Calculated properties

[LDA] Ni2Cu3 (C2/m, #12), -4.5% biaxial strain in the (001) plane, other dimensions held: calculated band-gap energy = 0.00 eV
[revPBE] Li2BiNbO6 (R-3): calculated band-gap energy = 1.46 eV
[HSE06@PBE] BaCl2 (Pnma, #62), on the lattice of BaBr2: calculated band-gap energy = 6.55 eV
[r²SCAN] Heusler LuCu2In (Fm-3m, #225): calculated band-gap energy = 0.00 eV
[HSE06@PBE] In3GaTeSe3 (P3m1): calculated band-gap energy = 0.93 eV
[PBE0@PBE] CdZnW2O8 (P2): calculated band-gap energy = 5.38 eV
[PBEsol0] ZnTiCl6 (R-3, #148): calculated band-gap energy = 3.62 eV
[GW (G0W0 from PBEsol)] orthorhombic GeS: calculated band-gap energy = 1.39 eV [observed: band gap = 1.59 eV (single crystal, room-temperature absorption)]
[SCAN] In2GeSiO7 (Cm): calculated band-gap energy = 2.76 eV
[HSEsol] PbF4 (I4/mmm, #139), on the lattice of SnF4: calculated band-gap energy = 3.54 eV
[LDA] InNa3Se2 (Pmmm, #47): calculated band-gap energy = 0.00 eV
[PBEsol] HfZrTi2Si8 (Amm2, #38): calculated band-gap energy = 0.00 eV
[PBE] CuAu-ordered CuInS2 (P-4m2, #115), +2% uniaxial strain along [100]: calculated band-gap energy = 0.00 eV [observed: unstrained CuInS2 (tetragonal, I-42d): band gap = 1.5 eV (direct)]
[LAK] NaNiFeAs2 (I-4m2): calculated band-gap energy = 0.00 eV
[HSE03] ScBN2 (P3m1, #156), on the lattice of AlBN2: calculated band-gap energy = 2.68 eV
[GW (G0W0 from PBE)] SnSi2C3 (Cmc21, #36): calculated band-gap energy = 3.22 eV
[PBE] Cr5Te8 (P-3m1, #164), -1% biaxial strain in the (0001) plane: calculated band-gap energy = 0.00 eV
[GW (G0W0 from PBE)] HfZrGe2O8 (C2/m, #12): calculated band-gap energy = 2.95 eV
[HSEsol] zinc-blende GaAs (F-43m): calculated band-gap energy = 1.36 eV [observed: band gap = 1.42 eV (zincblende, 298 K)]
[LDA] Mg2SSe (P-4m2), +2% biaxial strain in the (001) plane, other dimensions held: calculated band-gap energy = 2.49 eV
[r²SCAN] ZrSiC2 (P3m1): calculated band-gap energy = 0.97 eV
[PBE0@PBE] Sn2SSe, freestanding sheet: calculated band-gap energy = 1.91 eV
[HSE06] Li3LaPSb (P3m1, #156): calculated band-gap energy = 0.58 eV
[PBE] CdIn2Te4 (P1, #1): calculated band-gap energy = 0.43 eV [observed: CdIn2Te4 (I-4): band gap = 1.2 eV (295 K, photocurrent spectroscopy)]